Within GGA-PBEsol, a neutral Hf-on-Te antisite (Hf_{Te}) in Hf3Te (P1, #1) (32-atom supercell) is found to have a density of states within about 0.4 eV of the Fermi energy of 0.745 states/eV per atom.
Within HSE, the (11-20) surface of Mg2Cd3S4Te (R3m) (6.3 Å film) is found to have a mean NN distance of 2.476 Å, a geometric slab thickness excluding atomic radii of 5.015 Å and a smallest interatomic separation of 2.367 Å.
Within HSE, HfMoSn2Se8 (C2/m) (remark: not the ground state; doubtful: it includes the strain energy of another functional's geometry) is found to have an E_form of -0.63 eV per atom.
Experiment gives undoped Ta2Zn3O8 (C2/c) a band gap of 4.5 eV (powder, UV-Vis diffuse reflectance). Within DD-RSH-CAM, Cr at the Ta position (Cr_{Ta}) in Ta2Zn3O8 (C2/c, #15) (1 of 4 replaced) is found to have a calculated largest gap near E_F of 3.531 eV, a calculated energy gap between occupied and unoccupied states of 3.531 eV, a total spin magnetic moment of the cell of 1 Bohr magnetons and a largest on-site spin moment of 1.609 Bohr magnetons.
Within rVV10, SnHf3Te4 (I4mm, #107) is found to have an incompressibility of 39 GPa.
InPdPtLa (P6_3mc, #186) was studied in optB86b-vdW, where its density of states within about 0.2 eV of the Fermi energy equals 0.529 states/eV per atom.
Sn2MgO3 (C2/m, #12) was studied in r²SCAN-L, where its median optical transition energy E_med equals 4.861 eV.
ordered Cd0.5Zn0.5S (Pmc2_1, #26) was studied in Stillinger-Weber (force field), where its average volume per atom equals 22.2 Å^3/atom.
The (110) surface of InCuPtMg (F-43m, #216) (9.0 Å slab) was studied in r²SCAN+SOC (remark: doubtful), where its vacuum work function equals 4.13 eV.
The (11-20) surface of NiCoTaSi3 (R3m, #160) (5.8 Å slab) was studied in GGA-PBEsol, where its surface energy σ equals 2.18 J m-2.
Measurements on Cu5Gd (F-43m) find a = 7.06 Å (AuBe5 type). Within GGA-PBEsol, Cu5Gd (F-43m, #216) is found to have a unit-cell parameter a of 6.958 Å.
A neutral As-on-Ga antisite (next to 2 N) in Ga3B5N4As4 (Cm) (32-atom cell) was studied in HSE, where its density of states within about 0.4 eV of the Fermi energy equals 0.068 states/eV per atom.
A neutral Lu-site vacancy (V_{Lu}) in TaLuO4 (P2_1/c, #14) (48-atom supercell) was studied in r²SCAN+rVV10, where its total spin magnetic moment of the cell equals 3 Bohr magnetons and its largest on-site spin moment equals 0.746 Bohr magnetons.
FeGe3 (P-1, #2) was studied in r²SCAN, where its average volume per atom equals 15.7 Å^3/atom.
Within HSEsol, the (10-10) surface of Al2Fe3Ge (P6_3/mmc, #194) (8.4 Å slab) is found to have a calculated band gap of 0.00 eV.
Neutral O in an interstitial position (O_{i}) in GaZn3Sr (I4mm, #107) (vs. pure elements, 25 atoms/cell) was studied in WC (remark: doubtful: it includes the strain energy of another functional's geometry), where its formation enthalpy equals -3.38 eV.
ScTiIrNi (F-43m) was studied in GGA-PBEsol, where its E_form equals -0.68 eV per atom.
Within r²SCAN, the (010) surface of CuSr2Ge2 (C2/m, #12) (8.7 Å slab) is found to have a vacuum work function of 2.79 eV.
The (10-11) surface of CrTl2F6 (P-3m1, #164) (10.4 Å slab) was studied in HSE, where its calculated band gap equals 2.19 eV.
The (010) surface of YMoN3 (P21/m) (5.4 Å film) was studied in GGA-PBEsol, where its E_vac − E_CBM equals 3.07 eV.
Within HSE, Al2In6Sb3P3As2 (Cm, #8) (remark: doubtful: it includes the strain energy of another functional's geometry) is found to have an enthalpy of mixing ΔH_mix from the Amm2 end members In3AlP3As and In3AlSb3As of 47.02 meV per atom.
Within r²SCAN, a thin (10-10)-oriented layer of AuPd2Sc3Mg3 (ca. 12 Å thick, in the ordered crystal's own setting, outermost Mg sites occupied by In) is found to have a calculated band gap of 0.00 eV.
The (10-10) surface of Sn2Al3RhY3 (P-62m, #189) (18.6 Å slab) was studied in r²SCAN+SOC, where its density of states within about 0.2 eV of the Fermi energy equals 0.347 states/eV per atom.
Within HISS, the (11-20) surface of Ga5PAs3Sb (R3m, #160) (4.0 Å slab) is found to have a calculated minimum direct band gap of 2.618 eV.
Experimentally, undoped PbSe (Fm-3m) has a band gap of 0.27 eV (powder, diffuse reflectance). Ta at the Pb position (Ta_{Pb}) in rock-salt PbSe (1 of 16 replaced) was studied in HSE (remark: doubtful: the moment doesn't fit the electron count, so bands are partly filled on this k-mesh), where its calculated largest gap near E_F equals 0.791 eV, its calculated energy gap between occupied and unoccupied states equals 0.000 eV, its total spin magnetic moment of the cell equals 2 Bohr magnetons and its largest on-site spin moment equals 1.371 Bohr magnetons.
A neutral F-site vacancy (V_{F}) (next to 1 Cr and 1 Mn) in ZnMnCr2F8 (C2/m, #12) (24-atom supercell) was studied in GGA-PBEsol (remark: not the ground state), where its total spin magnetic moment of the cell equals 25 Bohr magnetons and its largest on-site spin moment equals 4.277 Bohr magnetons.
Experiment gives undoped SnCs3PSe7 (triclinic, P-1) a band gap of 2.09 eV. A neutral Cs-site vacancy (V_{Cs}) (9-fold site) in SnCs3PSe7 (P-1, #2) (24-atom supercell) was studied in PBE0, where its calculated largest gap near E_F equals 1.690 eV, its calculated energy gap between occupied and unoccupied states equals 1.276 eV, its total spin magnetic moment of the cell equals 1 Bohr magnetons and its largest on-site spin moment equals 0.380 Bohr magnetons.
V substituting for Te in a sheet of Te2SeO7 (1 in 8) was studied in mBEEF, where its E_vac − E_CBM equals 6.40 eV.
Zn3Ni2IrZr3 (P-62m, #189) was studied in GGA-PBEsol, where its E_form equals -0.48 eV per atom.
Within r²SCAN, a neutral Cu-on-Zr antisite (Cu_{Zr}) in SnCuZr (P31m, #157) (27-atom supercell) is found to have an average nearest-neighbor outward relaxation at the defect site of -0.007 Å and a largest displacement of a host atom of 0.168 Å.
Within r²SCAN, Ag3Cu3La2Sr (P-62m, #189) is found to have an average volume per atom of 23.3 Å^3/atom.
AlLa3Mg (Cmcm, #63) was studied in r²SCAN+D3(BJ)+SOC, where its average volume per atom equals 29.8 Å^3/atom.